Calculations on NiB2 in Pmmn with PET-OMat-S (machine-learned potential) yield a wavenumber of the lowest-lying optical phonon at the Brillouin zone centre (negative if imaginary) of 175.2 1/cm.
With BEEF-vdW, we obtain for the Ti-Cu compound TiCu3 in Pm-3m, cubic a ΔEf of 0.12 eV per atom.
With SevenNet-0 (machine-learned potential), we obtain for the Pd-Ni-Au-Sn compound PdNiAuSn in I-4m2, tetragonal (remark: without LO-TO splitting) a top zone-centre optical mode of 149 1/cm.
Calculations on the Ni-Ga-Al compound NiGa2Al6 in P-62m, hexagonal with PET-OMat-S (machine-learned potential) yield a compression modulus of 76 GPa.
With DFT-LDA, we obtain for tetradymite Bi2Te2S (+2.25% shear strain between [1-100] and [0001]) (remark: without LO-TO splitting) a top zone-centre optical mode of 197 1/cm.
Calculations on Pb5Se4Te in R-3m (+2% biaxial strain in the (0001) plane) with GGA-PBEsol yield a volume of 29.9 A^3/atom.
Calculations on Y2H2TeSe3 in Pm with PET-OMAD-S+D3(BJ) (machine-learned potential) yield a volume of 23.1 A^3/atom.
With r²SCAN+SOC, we obtain for SrCaAu2Sb2 (strontium calcium gold antimonide) in Cm, monoclinic a DOS near EF (about ±0.4 eV) of 0.240 states/eV per atom.
With GGA-PBEsol, we obtain for CuPt-ordered InAs0.5Sb0.5 in R3m, rhombohedral a volume of 31.4 A^3/atom.
Calculations on Co6N (cobalt nitride) in P-31m, trigonal with r²SCAN+rVV10 yield a DOS near EF (about ±0.2 eV) of 0.818 states/eV per atom, a spin polarisation in the vicinity of the Fermi level of -58.83 % and a maximum local spin moment of 1.932 μB.
Calculations on La2PtNiN (lanthanum platinum nickel nitride) in P4/mmm, tetragonal with r²SCAN yield a unit-cell parameter a of 5.168 Å, a cell length c of 3.684 Å, a ρ_calc of 9.208 g/cm³ and a mean nearest-neighbor separation of 2.405 Å.
With PET-OMat-S (machine-learned potential), we obtain for FeSi-type RuGe (-1% uniaxial strain along [111]) a wavenumber of the lowest-lying optical phonon at the Brillouin zone centre (negative if imaginary) of 106.9 1/cm.
With MACE-MPA-0 (machine-learned potential), we obtain for the Y-Cu-Ga compound YCuGa5 in P4/mmm, tetragonal a compression modulus of 70 GPa.
With rev-vdW-DF2, we obtain for the Sr-Rh-Ga compound SrRh3Ga2 in P6/mmm, hexagonal (remark: without LO-TO splitting) a top zone-centre optical mode of 277 1/cm.
With r²SCAN+rVV10, we obtain for Cu3Sb (copper antimonide) in I4/mmm, tetragonal a volume of 14.3 A^3/atom.
With GGA-PBEsol, we obtain for Al2SSe2 in Imm2, orthorhombic (on the lattice of Ga2SSe2) (remark: without LO-TO splitting) a top zone-centre optical mode of 479 1/cm.
Calculations on Cd3S2Se in Imm2 with SCAN yield a calculated energy band gap of 1.21 eV.
Calculations on PbBi2SnO6 in R3 with DFT-LDA yield a CBM effective mass of 0.79 m0.
Calculations on K2Ca2BiAs (potassium calcium bismuth arsenide) in P4mm, tetragonal (+1.5% biaxial strain in the (001) plane) with r²SCAN yield a wavenumber of the lowest-lying optical phonon at the Brillouin zone centre (negative if imaginary) of 40.49 1/cm, an ε∞ (isotropic average) of 5.775 and a directionally averaged long-wavelength refractive index of 2.403.
With vdW-DF-cx, we obtain for ZnCN2 in R-3m, rhombohedral a volume of 10.7 A^3/atom. As measured, ZnCN2 (I-42d) has a volume of 13.16 Å³/atom (293 K, diffraction).
With GGA-PBEsol, we obtain for Ga2BP3 in Imm2, orthorhombic a CBM effective mass of 0.33 m0.
With HSE, we obtain for KIBr in C2/m a harmonic mean of the directional hole effective masses of 2.093 m0, a maximum zone-centre phonon frequency ω_max of the modelled cell of 178.6 1/cm and a mixing enthalpy with respect to C2/m KBr2 and C2/m KI2 of -45.07 meV per atom.
With GGA-PBEsol, we obtain for Cs2KCo3Se6 (cesium potassium cobalt selenide) in C2/m, monoclinic (+2.4% biaxial strain in the (100) plane) a volume of 22.6 A^3/atom.
With r²SCAN+rVV10, we obtain for the Ni-Au-Sn compound NiAuSn in I4/mmm, tetragonal a volume of 17.0 A^3/atom.
With vdW-DF-C09, we obtain for Ga2B4As3Sb3 in P3m1, trigonal (+1% biaxial strain in the (0001) plane) a calculated energy band gap of 0.21 eV.
With PET-OMAD-S (machine-learned potential), we obtain for the Hf-Pt-Pd-Ag compound HfPtPdAg in I-4m2, tetragonal a wavenumber of the lowest-lying optical phonon at the Brillouin zone centre (negative if imaginary) of 111.0 1/cm.
With HSE, we obtain for In6N3PAs2 in P31m a wavenumber of the lowest-lying optical phonon at the Brillouin zone centre (negative if imaginary) of 56.75 1/cm.
Calculations on the Sc-Zn-Al compound Sc2ZnAl in P4/mmm, tetragonal (+3% biaxial strain in the (110) plane) with r²SCAN+D3(BJ) yield a volume of 19.4 A^3/atom.
With HSE, we obtain for 21R-SiC in R3m (+3.6% uniaxial strain along [1-100], other dimensions held) a calculated direct band gap of 3.825 eV. Experimentally, unstrained SiC (cubic, F-43m) has a smallest direct gap of 6.0 eV (300 K).
Calculations on CaMgZn2Al in I-4m2 (+0.75% biaxial strain in the (001) plane) with GGA-PBEsol yield a wavenumber of the lowest-lying optical phonon at the Brillouin zone centre (negative if imaginary) of 101.5 1/cm.
With GGA-PBEsol, we obtain for LaInO3 (lanthanum indium oxide) in P63/mmc, hexagonal (+1.2% biaxial strain in the (0001) plane) a volume of 15.6 A^3/atom. In experiments on unstrained LaInO3 (Pnma), the volume is 13.97 Å³/atom (295 K, diffraction).
Calculations on BaSrMo2O8 in Pm (+1.6% biaxial strain in the (100) plane, other dimensions held) with HSE (remark: without LO-TO splitting) yield a top zone-centre optical mode of 952 1/cm. Experiment gives unstrained BaSrMo2O8 (alloy, I41/a) a highest zone-centre phonon of 892 cm⁻¹ (FT-Raman).